First-principles data

Q: What does PBE+D3(BJ) give for Sc$_\text{Mo}$ (site 2 of 4) in monoclinic ordered MoSe$_{0.75}$S$_{1.25}$ in Cm, monoclinic (x_Sc = 25%)?
A: The lattice parameter a is 25.16 angstrom, the cell length b is 3.225 angstrom, the length of lattice vector c is 5.736 angstrom, the average bond length at the dopant site (6 nearest neighbors) is 2.556 angstrom and the relative change in volume per atom is 4.167 %.

Q: What does r²SCAN give for orthorhombic ordered Ga$_{0.5}$Al$_{0.5}$Sb$_{0.25}$P$_{0.25}$As$_{0.5}$ in Fmm2, orthorhombic?
A: The lattice parameter a is 8.125 angstrom, the cell length b is 8.130 angstrom and the length of lattice vector c is 11.43 angstrom.

Task: estimate the GGA-PBEsol result for neutral Va$_\text{In}$ (site 1 of 2) in trigonal Y$_{3}$ScIn$_{4}$Al$_{4}$N$_{12}$ in P3m1, trigonal (24-atom supercell).
Answer: average nearest-neighbor outward relaxation at the defect site 0.106 angstrom and max. displacement of host atoms 0.224 angstrom

Q: What does r²SCAN+D3(BJ) give for a two-dimensional structure of monoclinic ordered W$_{0.5}$Mo$_{0.5}$Te$_{2}$ in Cm, monoclinic (1 ML)?
A: The ΔE$_{f}$ is -0.09 eV/atom.

Task: estimate the GGA-PBEsol result for 3C-silicon carbide in F-43m, cubic.
Answer: polycrystalline P-wave velocity 12.11 km s⁻¹, polycrystalline transverse sound velocity 7.609 km s⁻¹ and Debye temperature from elastic constants 1143 K
When SiC (F-43m) is measured, the longitudinal speed of sound is 11.2 km/s (cubic) and the Debye temperature is 1200 K (3C). When SiC (phase not stated) is measured, the transverse speed of sound is 7.27 km/s.

Task: estimate the HSE06@PBE result for hexagonal zinc telluride in P6$_{3}$mc, hexagonal (remark: doubtful: the k-mesh, or the interpolation on it, may be too coarse).
Answer: calculated direct band gap 2.235 eV
When ZnTe (zinc blende, F-43m) is measured, the band gap is 2.25 eV.

Q: What does vdW-DF-C09 give for the (10-10) facet of L11 PtCu in R-3m, rhombohedral (5.5 Å thick film) (remark: doubtful: it includes the strain energy of another functional's geometry)?
A: The specific surface energy is 2.54 J/m².

Task: estimate the GGA-PBEsol result for neutral Va$_\text{Sb}$ in cubic ordered InSb$_{0.25}$As$_{0.75}$ in P-43m, cubic (32-atom supercell) (remark: doubtful: the moment doesn't fit the electron count, so bands are partly filled on this k-mesh).
Answer: calculated widest gap in the density of states around E$_{F}$ 0.214 eV and calculated energy separation between the highest filled and lowest empty states 0.000 eV

Q: What does PBE0 give for Sb$_\text{Mg}$ (site 2 of 2) in rhombohedral ordered Mg$_{0.4}$Zn$_{0.6}$S in R3m, rhombohedral (1-in-8 replacement)?
A: The calculated widest gap in the density of states around E$_{F}$ is 1.667 eV, the calculated energy separation between the highest filled and lowest empty states is 0.000 eV, the M$_{tot}$ per cell is 1 Bohr magnetons and the maximum local spin moment is 0.229 Bohr magnetons.

Q: What does r²SCAN give for the (100) facet of monoclinic Ir$_{2}$B$_{3}$ in C2/m, monoclinic (20.9 Å thick film)?
A: The average DOS within approximately ±0.2 eV of the Fermi level is 0.259 states/eV per atom.

Q: What does DFT-LDA give for a sheet of ZrS2 in P63mc (3 layers) (remark: doubtful)?
A: The E$_{vac}$ − E$_{CBM}$ is 5.60 eV.

Q: What does DFT-LDA give for a neutral N vacancy (next to 2 Ti and 4 Zr) in ZrTiN2 in P4/mmm (32-atom cell)?
A: The average DOS within approximately ±0.4 eV of the Fermi level is 0.412 states/eV per atom.

Q: What does GGA-PBEsol give for a neutral W vacancy in TaWTiN3 in P3 (36-atom cell)?
A: The average nearest-neighbor outward relaxation at the defect site is 0.075 angstrom and the max. displacement of host atoms is 0.087 angstrom.

Q: What does PET-MAD-S 1.6 (machine-learned potential) give for Rb2HfF6 in P-3m1?
A: The atomic volume is 17.0 A^3/atom.
Measurements on Rb2HfF6 (P-3m1) find a volume of 17.43 Å³/atom (diffraction).

Q: What does GGA-PBEsol give for the (11-20) facet of hexagonal MoTiC$_{2}$ in P-6m2, hexagonal (5.4 Å thick film) (remark: doubtful: the cells may differ in a second way, such as a distortion that only some of them made, so their differences needn't come from the stated change)?
A: The specific surface energy is 2.40 J/m².

Q: What does r²SCAN give for the (100) facet of tetragonal ordered CdS$_{0.4}$Se$_{0.4}$Te$_{0.2}$ in I-4m2, tetragonal (8.6 Å thick film)?
A: The valence band maximum below the vacuum level is 5.65 eV.

Q: What does rSCAN give for the (010) facet of orthorhombic K$_{4}$HfCS$_{6}$ in Imm2, orthorhombic (5.7 Å thick film)?
A: The calculated band gap E$_{g}$ is 2.18 eV.

Q: What does LAK give for neutral Va$_\text{Mo}$ (site 2 of 2) in δ3-molybdenum mononitride (32-atom supercell)?
A: The average DOS within approximately ±0.4 eV of the Fermi level is 0.391 states/eV per atom.

Q: What does GGA-PBE give for As substituting for S in a sheet of TiSSe (1 in 12)?
A: The work function is 5.52 eV.

Task: estimate the DFT-LDA result for simple cubic germanium in Pm-3m, cubic.
Answer: atomic volume 18.5 A^3/atom
As measured, Ge (Fd-3m) has a volume of 22.63 Å³/atom (298 K, diffraction).

Q: What does GGA-PBE give for the (010) facet of orthorhombic Ti$_{3}$CoPd$_{2}$Ge$_{3}$ in Amm2, orthorhombic (11.5 Å thick film)?
A: The average DOS within approximately ±0.2 eV of the Fermi level is 0.753 states/eV per atom.

Q: What does r²SCAN+D3(BJ) give for cubic ordered AgBr$_{0.75}$Cl$_{0.25}$ in P-43m, cubic?
A: The maximum phonon frequency at Γ (simulation cell) is 186.5 cm⁻¹ and the alloy formation enthalpy from the F-43m parent compounds AgBr and AgCl is 0.706 meV atom⁻¹.

Task: estimate the AM05 result for the (111) facet of cubic PdAl$_{2}$ in Fm-3m, cubic (10.3 Å thick film) (remark: doubtful).
Answer: average DOS within approximately ±0.2 eV of the Fermi level 0.474 states/eV per atom

Task: estimate the GGA-PBE result for the (010) facet of monoclinic ordered Hf$_{0.5}$Zr$_{0.5}$O$_{2}$ in Pc, monoclinic (10.5 Å thick film) (remark: doubtful: the cells may differ in a second way, such as a distortion that only some of them made, so their differences needn't come from the stated change).
Answer: E$_{vac}$ − E$_{CBM}$ 3.35 eV

Task: estimate the SevenNet-l3i5+D3(BJ) (machine-learned potential) result for a neutral Cs vacancy in Cs2PtI6 in Fm-3m (36-atom cell, from the pure elements).
Answer: E$_{f}$ 3.71 eV

Q: What does BLYP give for cubic cadmium telluride in F-43m, cubic?
A: The atomic volume is 38.8 A^3/atom.
Experiment gives it a volume of 34.01 Å³/atom (diffraction).

Q: What does GGA-PBEsol give for Cu$_\text{Cd}$ in gamma-H$_{2}$CdO$_{2}$ (1-in-6 replacement) (remark: doubtful: the result may have an error that comes from the set-up or the analysis)?
A: The average bond length at the dopant site (6 nearest neighbors) is 2.120 angstrom.

Q: What does SevenNet-l3i5 (machine-learned potential) give for tetragonal FeCu$_{3}$ in P4/mmm, tetragonal?
A: The atomic volume is 12.0 A^3/atom.

Q: What does GGA-PBEsol give for the (10-10) facet of trigonal lithium hexafluorohafnate in P-31m, trigonal (12.9 Å thick film)?
A: The E$_{vac}$ − E$_{CBM}$ is 1.19 eV.

Q: What does GGA-PBE give for neutral Va$_\text{N}$ (site 2 of 3) in rhombohedral ordered Hf$_{0.8}$Ti$_{0.2}$N in R-3m, rhombohedral (30-atom supercell)?
A: The average nearest-neighbor outward relaxation at the defect site is 0.035 angstrom and the max. displacement of host atoms is 0.051 angstrom.

Task: estimate the PET-OMAD-S (machine-learned potential) result for orthorhombic Pb$_{3}$S$_{2}$Se in Immm, orthorhombic.
Answer: lowest zone-center optical phonon frequency (negative if imaginary) 32.18 cm⁻¹

Q: What does r²SCAN+rVV10 give for As$_\text{Se}$ in orthorhombic antimony selenoiodide in Pnma, orthorhombic (1-in-8 replacement) (remark: doubtful: it includes the strain energy of another functional's geometry)?
A: The substitution energy E$_{sub}$ is 1.55 eV.